First-principles data

Calculations on NbTlOBr$_4$ (C2) (P = 4 GPa) with rev-vdW-DF2 yield a volume of 24 Å³/atom.

Calculations on ScCu4In (F-43m) (+2.4% uniaxial strain along [001]) with DFT-PBEsol yield a volume of 14 Å³/atom.

Calculations on TaCr2 (Fd-3m) with PET-OMAD-S (machine-learned potential) yield a volume of 13 Å³/atom. In experiments on TaCr2 (P63/mmc), the volume is 14.11 Å³/atom (diffraction).

With r2SCAN+D3(BJ), we obtain for IBrCl$_2$ (Cm) a volume of 34 Å³/atom.

Calculations on Al$_2$CO (R$\bar{3}$m) (P = 6 GPa) with MS0 yield a volume of 10 Å³/atom.

Calculations on AuPt$_2$Ti$_3$ (P4/mmm) with DFT-HSE06 yield a volume of 16 Å³/atom.

Calculations on W$_6$Nb (R$\bar{3}$m) with HSE12s yield a volume of 16 Å³/atom.

With revPBE0, we obtain for Zn$_3$CdS$_3$Te (Cm) (+3% uniaxial strain parallel to [100]) a volume of 24 Å³/atom.

With SevenNet-l3i5 (machine-learned potential), we obtain for Cu$_4$NiAl (P4/mmm) a volume of 12 Å³/atom.

With DFT-r2SCAN, we obtain for BiTl$_3$Te$_4$ (I4/mmm) a volume of 34 Å³/atom.

Calculations on NiAl3 (C2/m) (-1% uniaxial strain along [100]) with PET-OMAD-S (machine-learned potential) yield a volume of 14 Å³/atom.

With GAM, we obtain for Pt2Ge2TeS (P21) a volume of 21 Å³/atom.

With BEEF-vdW, we obtain for CuAl (Pm-3m) (+0.8% biaxial strain in the (001) plane) (remark: doubtful: the k-mesh, or the interpolation on it, may be too coarse) a volume of 13 Å³/atom. Experiment gives unstrained CuAl (C2/m) a volume of 14.03 Å³/atom (diffraction).

Calculations on AlNbTi (Imm2) with MACE-MPA-0 (machine-learned potential) yield a volume of 17 Å³/atom.

Calculations on La$_2$SrO$_4$ (Fd$\bar{3}$m) with DFT-r2SCAN yield a volume of 20 Å³/atom.

With DFT (LDA), we obtain for Cd3Zn3SeTe5 (P3m1) (at 1.5 GPa) a volume of 28 Å³/atom.